Computed values

| Formula | Space group | System | lab value | Functional | Remark | Volume [Å³ per atom] |
|---|---|---|---|---|---|---|
| TiTa2Mo6 | P-31m | - | - | DFT (LDA) | - | 15.4 |
| calcite LuBO3 | R-3c | - | volume 11.31 Å³/atom (diffraction) | DFT-HSE06 | - | 11.4 |
| KAgAl2S4 | I-42m | - | - | DFT (LDA) | - | 22.2 |
| CdMg4S2Se3 | R3m | - | - | DFT-PBEsol | - | 25.1 |
| Mg3Sc4Rh | P4/mmm | - | - | DFT-r2SCAN | - | 21.7 |
| AgAuCdGeTe4 | I-4 | - | - | r²SCAN0 | - | 31.5 |
| Be6Te5O | P31m | - | - | DFT-PBEsol | - | 18.8 |
| CsSnGaCl6 | P312 | - | - | MS-B86bl | - | 37.6 |
| half-Heusler TiIrAs | F-43m | - | - | MACE-MPA-0 (machine-learned potential) | - | 17.7 |
| SnSi3 | P-6m2 | - | - | DFT-r2SCAN | - | 23.4 |
| V2Fe | P-3m1 | at 2.5 GPa | - | r²SCAN-L | - | 11.9 |
| AgPt3Cu2Al2 | Fmmm | - | - | DFT-r2SCAN | - | 14.0 |
| Ta4W | R-3m | - | - | SOGGA | - | 17.1 |
| Y8Si5C | I-4 | +1.2% biaxial strain in the (001) plane | - | r²SCAN+SOC | - | 23.8 |
| TeSbI | P3m1 | - | TeSbI (C2/m): volume 34.63 Å³/atom (diffraction) | DFT (LDA) | - | 34.5 |
| La3Y3Hg3Mg2Al | Imm2 | - | - | r²SCAN+SOC | - | 27.8 |
| Zn3V2O8 | P-1 | - | - | PBE0 | - | 12.6 |
| NiSi | Immm | - | NiSi (Pnma): volume 12.09 Å³/atom (diffraction) | DFT-r2SCAN | - | 12.4 |
| Ag2ZnGeTe4 | I-42m | - | - | vdW-DF2 | - | 34.9 |
| LaYO3 | P3m1 | 1 + 1 superlattice | - | DFT-PBEsol | - | 14.6 |
| Na2Ga2OSe3 | C2 | +1% uniaxial strain along [010] | - | DFT-r2SCAN | - | 22.3 |
| Mo2TaVC2 | Cm | - | - | DFT-PBEsol | - | 12.3 |
| NaH3N3C3O3Cl | R3m | -1.5% biaxial strain in the (0001) plane | - | PET-OMat-S (machine-learned potential) | - | 14.5 |
| HgPbSnSe3 | P3m1 | - | - | DFT-PBEsol | - | 25.8 |
| Sc2HfCu2 | P-3m1 | - | - | DFT-r2SCAN | - | 19.2 |
| Ca3Sn2PbS6 | C2/m | - | - | DFT-HSE06 | - | 24.3 |
| Sr2FeNbO6 | Fm-3m | - | - | DFT-PBEsol | not the ground state; doubtful: two programs disagree under PBEsol | 12.2 |
| CrCo3 | Pm-3m | - | - | DFT-r2SCAN | - | 11.6 |
| Pd5Zn | Cmmm | - | - | PET-OMat-S (machine-learned potential) | - | 15.1 |
| Na4AuIBrCl | P2/m | -0.8% uniaxial strain along [001] | - | MACE-MPA-0 (machine-learned potential) | - | 28.4 |
| PbSiGe2 | Pmm2 | - | - | DFT (LDA) | - | 25.3 |
| GaAlN2 | P4/nmm | - | - | revTPSS | - | 8.9 |